Simulation summary

Al31FeO48 in P1 by r2SCAN meta-GGA → formation energy -3.15 eV/atom
Pt2Ir5Ni2 (0001) in P-3m1, slab: large by RPBE → adsorption energy of H by RPBE -0.05 eV, adsorption energy of O by RPBE 2.22 eV, adsorption energy of H less that of O by RPBE -2.27 eV
Nd11As12Se11 in Pm by r²SCAN+rVV10 → mean surface energy of the equilibrium shape 0.67 J/m², share of the equilibrium shape on its main form of face 48 %, flatness of the equilibrium shape 2.05, elongation of the equilibrium shape 1.01, formation energy of a 5 nm particle -1.490 eV per atom
ordered GaTe0.5Se0.5 in R3m by HSE06+D3 → calculated least direct gap 1.07 eV, calculated band gap with spin-orbit coupling 0.92 eV, density 5.49 g/cm³, energy above competing phases 33 meV/atom; vs lab value: GaTe0.5Se0.5 (alloy, monoclinic, C2/m): band gap = 1.8 eV (nanostructure, photoluminescence)
Hf2ScCd2NaS8 (100) in P222_1 by r²SCAN+rVV10 → surface energy 0.50 J/m2
WFe2MgSr6O14 in C2 by r²SCAN+U → density 5.73 g/cm³, energy above competing phases 25 meV/atom
Li2MgF4 in Fd-3m by r²SCAN+rVV10 → shear modulus 27.6 GPa, Young's modulus 73.7 GPa
WV3O8 (010) in Cmmm by r2SCAN meta-GGA → adsorption energy of whole H2O in r2SCAN -1.07 eV
PrRbSe4 in P4/nbm by r²SCAN+rVV10 (remark: with most of the surface rearranged) → elongation of the equilibrium shape 1, flatness of the equilibrium shape 1.28, share of the equilibrium shape on its main form of face 29 %, mean surface energy of the equilibrium shape 0.53 J/m², formation energy of a 5 nm particle -1.257 eV per atom, sphericity of the equilibrium shape 0.96
VHfO3 in R-3 by HSE06 hybrid DFT → calculated least direct gap 3.34 eV, density 7.79 g/cm³, energy above competing phases 64 meV/atom
Sr3Nb6F20 in P-3m1 by r2SCAN meta-GGA → formation energy -3.31 eV/atom
AlGa2BaLiN4 in I4/m by r²SCAN+rVV10 → shear modulus 83 GPa, Young's modulus 204 GPa
NbTi3C2N2 in R-3m by r2SCAN meta-GGA → formation energy -1.38 eV/atom
perovskite SnCaO3 (010) by band alignment in G0W0 (on r²SCAN's bands) (remark: from the mean of two faces 1.5 eV apart; about 1.4 eV more on a face of like energy) → ionisation energy by G0W0 7.33 eV, electron affinity by G0W0 at the most stable face 2.46 eV; vs lab value: SnCaO3 (Pnma): ionisation energy = 8.305 eV (film, 12 nm, in situ UPS)
MgFeRh2 in Fm-3m, interstitial H by r2SCAN meta-GGA → binding energy of one added H atom 0.12 eV, volume that one added H atom takes up 3.8 Å³, change of the cell's net moment with one H atom added 0.17 μB, net moment lost on adding one H atom -0.17 μB
GaGe2Si15Te2 (021) in Cmc2_1 by r²SCAN+D4 (remark: may be polar) → surface energy 1.43 J/m2
V16BeAg8Ca3O48 in P1 by DFT (PBEsol) → volume 13.7 Å³/atom
rock-salt MnN in Fm-3m by r2SCAN meta-GGA → formation energy -0.59 eV/atom
In8Sc7CdTe16 in C2/m by r²SCAN+rVV10 → volume 29.9 Å³/atom
AlTi3O8 in Pmmn by r²SCAN+U → formation energy -3.08 eV/atom
Co4YB2C (111) in Cmmm by r2SCAN meta-GGA → work function 3.74 eV
AlGaCuLiS4 in I-4 by HSE06 hybrid DFT → calculated least direct gap 3.50 eV
FeGaSi in Pmmm by r²SCAN+rVV10 → largest atomic moment 1.67 μB, magnetisation 0.00 T, size of the spin polarisation at Fermi level 0.00 %, lead of parallel spins over the best other order -97 meV per magnetic atom
La2O3 in R-3m by r2SCAN meta-GGA → elongation of the equilibrium shape 1, share of the equilibrium shape on its main form of face 64 %